DFT results

SrPtAuBi₂ (space group P2₁/m, monoclinic) was studied in r2SCAN+rVV10, where its electrons per atom (filled shells, Pt 5d) equals 9.2, its band centre from the Fermi level (filled shells, Pt 5d) equals -3.34 eV, its electrons per atom (filled shells, Au 5d) equals 9.7, its band centre from the Fermi level (filled shells, Au 5d) equals -4.66 eV, its electrons per atom (filled shells, Bi 6s) equals 1.8 and its band centre from the Fermi level (filled shells, Bi 6s) equals -11.20 eV. Within r2SCAN meta-GGA, BaAg₃Al₅ (space group Cmcm, orthorhombic) is found to have a mean Bader charge (Ba) of 1.29 e, a mean Bader charge (Ag) of -1.85 e and a mean Bader charge (Al) of 0.85 e. CuIrS₂ (space group P1, triclinic) was studied in r2SCAN meta-GGA, where its energy above hull equals 88 meV/atom, its cohesive energy equals 4.58 eV/atom, its density equals 7.95 g/cm³ and its formation energy with spin-orbit coupling equals -0.346 eV/atom. NaTlAl₂Cl₈ (space group R3̄, rhombohedral) was studied in r2SCAN + SOC, where its valence spin splitting equals 0.00 meV, its valence spin splitting coefficient α equals 0.00 eV Å, its conduction spin splitting equals 0.00 meV and its conduction spin splitting coefficient α equals 0.00 eV Å. C₆H₁₄F₄N₂O₂Zr (space group P1̄, triclinic) was studied in r2SCAN+rVV10, where its nearest neighbours (H–C) equals 1.08 Å, its nearest neighbours (C–O) equals 1.25 Å, its nearest neighbours (N–C) equals 1.32 Å and its nearest neighbours (Zr–F) equals 1.98 Å. Experiment gives BaRuO3 (3C cubic perovskite, Pm-3m) a saturation moment per atom of 0.16 μB. Within r2SCAN meta-GGA, six-layer hexagonal BaRuO₃ is found to have a magnetisation of 0.35 T and a spin polarisation at Fermi level of -100 %. Within r2SCAN meta-GGA, HoCo6Ge6 (space group P6/mmm) is found to have a mean Bader charge (Ho) of 1.54 e, a mean Bader charge (Co) of -0.14 e and a mean Bader charge (Ge) of -0.11 e. KFe₂Al₃Si₂O₁₀(OH)₂ (space group P1, triclinic) was studied in r2SCAN+U, where its field gradient Vzz (K) equals 0.22 ×10²¹ V/m², its field gradient's asymmetry (K) equals 0.51, its quadrupole coupling size (K) equals 0.327 MHz and its highest NQR line (K) equals 0.170 MHz. Within r2SCAN meta-GGA, YGa₅ (space group Cmmm, orthorhombic) is found to have a resistivity times mean free path along worst axis of 15.5 ×10⁻¹⁶ Ω m². Ba₃PoSe₂ (space group P3̄m1, trigonal) was studied in r2SCAN shifted to the HSE06 gap + SOC, where its calculated onset above band gap equals 0.59 eV, its onset of direct absorption at 10 per μm equals 2.90 eV, its direct absorption at 589 nm equals 1.9 per μm and its efficiency of an ideal solar cell 0.5 μm thick by direct absorption equals 13.5 %. CaHf₂Pd₃ (space group P4/mmm, tetragonal) was studied in r2SCAN meta-GGA, where its nearest neighbours (Hf–Pd) equals 2.74 Å and its nearest neighbours (Ca–Pd) equals 3.25 Å. RhBiP (space group P2₁/c, monoclinic) was studied in HSE06 hybrid DFT, where its calculated band gap equals 0.1 eV.